Simulation summary

With BLYP, we obtain for Mn3 O8 Ta2 in I4₁/a an enthalpy of formation of -2.33 eV/atom.

With revTPSS, we obtain for BeTe in F-43m a stiffness matrix element C33 of 96.1 GPa, a stiffness matrix element C44 of 49.9 GPa and a stiffness matrix element C66 of 49.9 GPa.

Calculations on SmScO3 in Pnma with optB88-vdW yield a stiffness matrix element C33 of 283 GPa, a stiffness matrix element C44 of 84.8 GPa and a stiffness matrix element C66 of 104 GPa.

Calculations on La3S4 in I-43d with rVV10 yield an enthalpy of formation of -2.27 eV/atom. In the lab, it shows a formation enthalpy of -401 kcal/mol (298 K).

Calculations on orthorhombic ZnGeN2 in Pna21 with revPBE yield a mean atomic volume of 11.9 Å^3/atom. In the lab, it shows a volume of 11.40 Å³/atom (diffraction).

Calculations on B11 TiAg with GGA-PBEsol yield a lattice parameter a of 2.874 angstrom and a unit-cell edge length c of 8.045 angstrom. Measurements on TiAg (P4/nmm) find a = 4.11 Å (tP4).

With MS2, we obtain for Au2 K2 S4 Sn1 in P-1 a lattice parameter a of 7.368 angstrom, a length of lattice vector b of 8.304 angstrom, a unit-cell edge length c of 9.070 angstrom, an α of 72.58 deg, an interaxial angle β of 83.36 deg and a γ of 69.19 deg.

Calculations on Be2C in Fm-3m with HSE06 hybrid DFT yield a shear modulus (isotropic average) of 248 GPa, a polycrystalline Young's modulus E of 537 GPa, a Poisson's ratio of a randomly oriented polycrystal of 0.0806, a stiffness matrix element C11 of 613 GPa, a stiffness matrix element C12 of 13.6 GPa and a stiffness matrix element C13 of 13.6 GPa. Experimentally, Be2C (Fm-3m) has a Young's modulus of 314 GPa (antifluorite, 273 K) and a Poisson's ratio of 0.1 (ceramic, 298 K, hot pressed, 92% dense, 90-96% pure).

Calculations on α-vanadium pentoxide in Pmmn with r²SCAN+rVV10 yield an atomisation energy per atom of 5.94 eV/atom. When it is measured, the cohesive energy is 5.6292 eV per atom (0 K).

With revPBE, we obtain for lithium orthoborate (Li₃BO₃) in P2₁/c a static ε_r of 7.8. As measured, Li3BO3 (P21/c) has a static permittivity of 5 (ceramic, microwave frequency).

With PBE+D3, we obtain for skutterudite rhodium triarsenide a stiffness matrix element C33 of 239 GPa, a stiffness matrix element C44 of 72.6 GPa and a stiffness matrix element C66 of 72.6 GPa.

With vdW-DF2, we obtain for L10 iron platinum a net magnetic moment μ of 1.66 Bohr magnetons per atom. In the lab, it shows a net moment of 1.7 μB/atom.

Calculations on Ti₂CS MAX phase with rev-vdW-DF2 yield a shear modulus (isotropic average) of 139 GPa, a polycrystalline Young's modulus E of 334 GPa, a Poisson's ratio of a randomly oriented polycrystal of 0.203, a stiffness matrix element C11 of 343 GPa, a stiffness matrix element C12 of 101 GPa and a stiffness matrix element C13 of 109 GPa. When Ti2CS (P63/mmc) is measured, the shear modulus is 125 GPa (211 MAX phase), the Young's modulus is 290 GPa (hexagonal 211 MAX phase, ceramic, 300 K, ultrasonic echo-pulse) and the Poisson's ratio is 0.16 (ultrasonic pulse-echo sound velocities).

Calculations on alpha-Zn3P2 in P42/nmc (on the r2SCAN structure) with an optimally tuned hybrid with spin-orbit coupling yield a theoretical bandgap of 1.18 eV. When it is measured, the band gap is 1.5 eV (tetragonal, direct).

With HSE06 hybrid DFT, we obtain for D03 triiron aluminide a net magnetic moment μ of 2.19 Bohr magnetons per atom. Experimentally, it has a saturation moment per atom of 1.3 μB.

Calculations on Rb2CO3 in P21/c with rev-vdW-DF2 yield a mean atomic volume of 17.7 Å^3/atom. Experiment gives it a volume of 17.97 Å³/atom (diffraction).